{"formula": "PtBi2Se", "sg": "R-3m, No. 166", "case": "neutral selenium monovacancy (V_Se), relative to the pure elements, supercell of 28 atoms", "xc": "AM05", "remark": "doubtful: it includes the strain energy of another functional's geometry", "E_form [eV]": 1.05}
{"formula": "In5Ga2P7", "sg": "P1, No. 1", "xc": "r²SCAN", "lattice parameter along the a axis [angstrom]": 4.076, "b [angstrom]": 7.055, "lattice parameter c [angstrom]": 12.29}
{"formula": "Co2Si3", "sg": "P-3m1, No. 164", "xc": "r²SCAN", "lattice parameter along the a axis [angstrom]": 3.801, "lattice parameter c [angstrom]": 4.620, "ρ [g/cm³]": 5.806, "average distance from each atom to its closest neighbor [angstrom]": 2.266, "closest atom–atom distance [angstrom]": 2.254}
{"formula": "ordered In0.75Ga0.25N", "sg": "P-4m2, No. 115", "case": "neutral indium monovacancy (V_In) (site 2 of 2), 32 atoms/cell", "xc": "HSE06", "calculated max. energy gap near E_F [eV]": 0.283, "calculated energy gap between occupied and unoccupied states [eV]": 0.000, "total spin magnetic moment of the cell [μ_B]": 3, "max. atomic spin moment m_s [μ_B]": 0.511}
{"formula": "In4Ga2P3Sb3", "sg": "P1", "case": "neutral In vacancy (site 1 of 4), 36-atom cell, from the pure elements", "xc": "HSE06", "remark": "doubtful: it includes the strain energy of another functional's geometry", "E_form [eV]": 2.94}
{"formula": "Ta3Mo3CN3", "sg": "P4mm", "case": "W substituting for Mo (next to 2 N), 1 in 12", "xc": "GGA-PBEsol", "D(E) averaged from about 0.4 eV below to about 0.4 eV above E_F [states/eV per atom]": 0.409}
{"formula": "Ba3SrCa2Tc2O12", "sg": "P-4, No. 81", "xc": "MS1", "remark": "doubtful: it includes the strain energy of another functional's geometry", "enthalpy of mixing ΔH_mix from the I4/m end members Ba2CaTcO6 and Sr2CaTcO6 [meV per atom]": 5.226}
{"formula": "(110) Fr2NaInF6 surface", "sg": "Fm-3m, No. 225", "case": "12.7 Å thick film", "xc": "HSE06", "calculated lowest direct band-gap energy E_dir [eV]": 6.791}
{"formula": "HgZn7SeTe7", "sg": "Pm, No. 6", "case": "substitutional antimony impurity at the tellurium site (Sb_Te) (site 3 of 7), 1/14 substitution", "xc": "SevenNet-0 (machine-learned potential)", "substitutional energy [eV]": 0.72}
{"formula": "ZnO", "sg": "P3m1", "case": "Cd substituting for Zn (site 6 of 6), 1 in 18", "xc": "B3PW91", "calculated max. energy gap near E_F [eV]": 2.524, "calculated energy gap between occupied and unoccupied states [eV]": 2.524, "expt.": "undoped ZnO (P63mc): band gap = 3.4 eV"}
{"formula": "Mn2Pd7Sn3", "sg": "I4/mmm, No. 139", "xc": "HSE06", "D(E) averaged from about 0.4 eV below to about 0.4 eV above E_F [states/eV per atom]": 0.308, "spin polarization around the Fermi energy [%]": -0.86, "max. atomic spin moment m_s [μ_B]": 4.478}
{"formula": "(100) MgHg2Se3 surface", "sg": "Imm2, No. 44", "case": "8.6 Å thick film", "xc": "HSE06", "calculated band gap [eV]": 1.91}